Within rigid-ion Morse (force field), CaZnO2 in Pmmn, No. 59 (-1.2% biaxial strain in the (001) plane) is found to have a cell volume per atom of 11 Å³ per atom.
RbAlAsH in P63mc, No. 186 was studied in vdW-DF3-opt1, where its cell volume per atom equals 23 Å³ per atom.
Sn2TiSe3Te3 in Cm, No. 8 was studied in rev-vdW-DF2, where its cell volume per atom equals 28 Å³ per atom.
InSH in Pm, No. 6 (+1% uniaxial strain along [001]) was studied in PET-MAD-S 1.6+D3(BJ) (machine-learned potential), where its cell volume per atom equals 22 Å³ per atom.
Ru in Fm-3m, No. 225 was studied in AM05, where its cell volume per atom equals 13 Å³ per atom. As measured, Ru (P63/mmc) has a volume of 13.57 Å³/atom (diffraction).
In2Ga4Te5Se in Cm, No. 8 (-1.5% biaxial strain in the (010) plane) was studied in r²SCAN+D3(BJ), where its cell volume per atom equals 31 Å³ per atom.
In2Au4BiSb in Amm2, No. 38 (-0.8% uniaxial strain along [010]) was studied in r²SCAN, where its cell volume per atom equals 22 Å³ per atom.
NbCo2Cu in I4/mmm was studied in PBEsol, where its cell volume per atom equals 12 Å³ per atom.
Within r²SCAN, Ni2Cu2Al3 in I4mm, No. 107 (+2.4% biaxial strain in the (001) plane) is found to have a cell volume per atom of 12 Å³ per atom.
Within PBEsol, ordered Hf0.5Ti1.5P in I4mm, No. 107 is found to have a cell volume per atom of 15 Å³ per atom.
C6Br6 in P21/c, No. 14 was studied in HSE06+D3, where its cell volume per atom equals 23 Å³ per atom.
RuAg2CuO4 in P2/m was studied in MACE-MPA-0 (machine-learned potential), where its cell volume per atom equals 13 Å³ per atom.
Fe3C in P6322, No. 182 (-2.25% biaxial strain in the (0001) plane) was studied in PET-OMat-S (machine-learned potential), where its cell volume per atom equals 10 Å³ per atom. Experiment gives unstrained Fe3C (Pnma) a volume of 9.67 Å³/atom (140 K, diffraction).
Within MACE-MPA-0 (machine-learned potential), Sc5Sb4Se in Immm, No. 71 is found to have a cell volume per atom of 25 Å³ per atom.
Within SevenNet-0 (machine-learned potential), VAg5 in P2/m (at 1.5 GPa) is found to have a cell volume per atom of 17 Å³ per atom.
LiAlSe2 in Cm, No. 8 was studied in PBEsol, where its cell volume per atom equals 23 Å³ per atom.
NiAg2CuO4 in P2/m, No. 10 (-0.5% biaxial strain in the (001) plane) was studied in r²SCAN, where its cell volume per atom equals 11 Å³ per atom.
ordered Sr0.5Ca0.5SnO3 in Pmn21, No. 31 was studied in r²SCAN, where its cell volume per atom equals 13 Å³ per atom.
TiNb2 in Cmcm, No. 63 (-2% biaxial strain in the (100) plane) was studied in r²SCAN, where its cell volume per atom equals 17 Å³ per atom.
BiInSe2Te in R-3m was studied in PET-OMat-S+D3(BJ) (machine-learned potential), where its cell volume per atom equals 28 Å³ per atom.
Within EAM (force field), Fe3PdNi12 in P4/mmm, No. 123 is found to have a cell volume per atom of 11 Å³ per atom.
Within PET-OMAD-S (machine-learned potential), HgSnBi2 in Fm-3m, No. 225 (at 3 GPa) is found to have a cell volume per atom of 26 Å³ per atom.
Within r²SCAN, Pt7Cu in Fm-3m, No. 225 (-2% uniaxial strain along [111]) is found to have a cell volume per atom of 15 Å³ per atom. When unstrained Pt7Cu (Fm-3m) is measured, the volume is 14.77 Å³/atom (diffraction).
Within PBEsol, epsilon-Ti2N in P42/mnm is found to have a cell volume per atom of 12 Å³ per atom. As measured, it has a volume of 12.37 Å³/atom (diffraction).
Pb4Cd2Te5Se in C2/m (-2% biaxial strain in the (001) plane) was studied in HSE06, where its cell volume per atom equals 31 Å³ per atom.
Within PBEsol, AlIn2Sb3 in Imm2, No. 44 (-2% uniaxial strain along [100]) is found to have a cell volume per atom of 25 Å³ per atom.
Within HSE06, Cs2CuSnTeSe3 in Cm, No. 8 is found to have a cell volume per atom of 35 Å³ per atom.
Within HSE06, Cd2ZnSSe2 in Cmc21 (-1.2% uniaxial strain along [100]) is found to have a cell volume per atom of 26 Å³ per atom.
Within r²SCAN, Cd7Se3Te4 in R3m, No. 160 is found to have a cell volume per atom of 33 Å³ per atom.
LaAu2Hg2 in I4/mmm was studied in HSE06, where its cell volume per atom equals 24 Å³ per atom.
Co4NiCu3 in R-3m was studied in r²SCAN, where its cell volume per atom equals 11 Å³ per atom.
Within PBEsol, Nb5Se4 in I4/m is found to have a cell volume per atom of 18 Å³ per atom.